Simulation summary

SevenNet-l3i5 (machine-learned potential) run on Ti2SiC (P4/mmm, no. 123), ε_[100] = -1%, uniaxial (remark: without LO-TO splitting) finished: highest phonon wavenumber at q = 0 (without LO–TO splitting) = 527 1/cm
DFT (r2SCAN) run on Ta3V2W (Cmmm), on the lattice of Ta3Nb2W finished: mean distance to the closest neighbouring atom = 2.805 Å, V-site bond length averaged over the 8 nearest neighbours = 2.839 Å
DFT-PBEsol run on CuPt2Y (P4/mmm, no. 123) finished: cell volume per atom = 16.3 Å³/atom
DFT (r2SCAN) run on AlFeMnMo (P4mm, no. 99), +3.6% isotropic strain within the (100) plane finished: length of lattice vector c = 5.985 Å, volumetric mass density = 7.432 g cm⁻³, mean distance to the closest neighbouring atom = 2.542 Å, distance from aluminum to the closest atom in its first coordination shell = 2.578 Å, maximum distance from Al to its first-shell neighbors = 3.039 Å, strain perpendicular to the (100) plane = -2.119 %
DFT (r2SCAN) run on BiCaO2Cl (P21/m, no. 11) finished: static dielectric constant ε0 = 12.8
r2SCAN+SOC run on Zn2MgSbS4 (I-42m, no. 121) finished: mean density of states in a window of roughly ±0.2 eV centred on EF = 0.654 states/eV per atom
HISS run on Zn2SnRb2Te4 (C2/m, no. 12) (remark: doubtful) finished: electron effective mass m* = 0.30 m₀
hybrid DFT (HSE06) run on YPt2Al (R-3m) (remark: doubtful: it includes the strain energy of another functional's geometry) finished: E_form = -1.27 eV atom⁻¹
hybrid DFT (HSE06) run on ordered Zn0.5Mg0.5Se0.25Te0.75 (R3m, no. 160) finished: elastic-constant Debye temperature TD = 219.5 K
rVV10 run on Cl (P21/c), at 3 GPa finished: cell volume per atom = 22.6 Å³/atom [measured: Cl (Cmce) at ambient pressure: volume 29.05 Å³/atom (diffraction)]
rVV10+SOC run on Al4Co4TiTa (Cmmm, no. 65) finished: magnetic moment per atom = 0.53 Bohr magnetons per atom
DFT (r2SCAN) run on Pt3Ag2La (Cmmm, no. 65) finished: ρ(300 K) = 17.9 μΩ·cm